- orthorhombic ordered Ga₀.₅Al₀.₅N in Pmn2₁, +2.4% [100] uniaxial strain: HSE06@PBE calculated electronic band gap 3.99 eV
- orthorhombic ScHf₂V in Pmm2: PBE calculated electronic band gap 0.00 eV
- orthorhombic GaB₃N₂As₂ in Pmm2, at 8 gigapascals: GW (G₀W₀@PBE) calculated electronic band gap 0.51 eV
- SnS, nanosheet, in the unit cell of SnSe: HSE06@PBE calculated electronic band gap 1.87 eV
- TiSnS₄, nanosheet: HSEsol calculated electronic band gap 0.75 eV
- orthorhombic Zn₃O₂S in Imm2, at 3 gigapascals: PBE calculated electronic band gap 0.54 eV
- orthorhombic ZrPtSi in Pnma: PBE0+D3(BJ)-ATM calculated electronic band gap 0.00 eV
- orthorhombic In₄Al₂B₂Sb₃As₅ in Amm2, under +3.38% shear between [100] and [010]: r2SCAN (remark: doubtful: the gap is so narrow that the bands may be crossed or inverted) calculated electronic band gap 0.07 eV
- AgCuSn2 in P-3m1: MS2 calculated electronic band gap 0.00 eV
- hexagonal TiMoN₂ in P6₃/mmc, at 16 gigapascals: LDA calculated electronic band gap 0.00 eV
- monoclinic SiGeAs₂O in P2₁: HSE06@PBE calculated electronic band gap 1.51 eV
- hexagonal ordered W₀.₅Mo₀.₅O₂ in P-6m2: GW (G₀W₀@PBEsol) calculated electronic band gap 1.25 eV
- tetragonal GeSb₂Te₄ in I-4m2, in the unit cell of SnSb₂Te₄: PBEsol calculated electronic band gap 0.00 eV
- tetragonal BaSrHf₂O₆ in P4/mmm: HSE06@PBE calculated electronic band gap 5.41 eV
- trigonal GaBN₂ in P3m1: LDA calculated electronic band gap 3.25 eV
- hexagonal GePbC₂ in P-6m2: LDA calculated electronic band gap 0.60 eV
- ideal β-cristobalite GeO₂: HSE06@PBE calculated electronic band gap 4.49 eV; vs measured: GeO2 (rutile, P42/mnm): band gap 4.68 eV (10 K, optical absorption)
- ScAsSe₂Te, nanosheet: PBEsol calculated electronic band gap 0.26 eV
- zinc-blende AlP in F-43m: PBE calculated electronic band gap 1.63 eV; vs measured: band gap 2.45 eV (zincblende, 298 K, indirect)
- monoclinic Fe₃CoB₄ in Pm, -1.5% [010] uniaxial strain: PBE calculated electronic band gap 0.00 eV
- AlBP2 in P3m1: HSE06@PBE calculated electronic band gap 1.19 eV
- orthorhombic H in Cmmm: GW (G₀W₀@PBE) calculated electronic band gap 14.59 eV; vs measured: H2 (solid, P63/mmc): band gap 15.0 eV (solid molecular hydrogen)
- ScInN2 in R-3m: GW (G₀W₀@PBE) calculated electronic band gap 2.95 eV
- VCuNi in Imm2, on the lattice of VPtNi: RPBE calculated electronic band gap 0.00 eV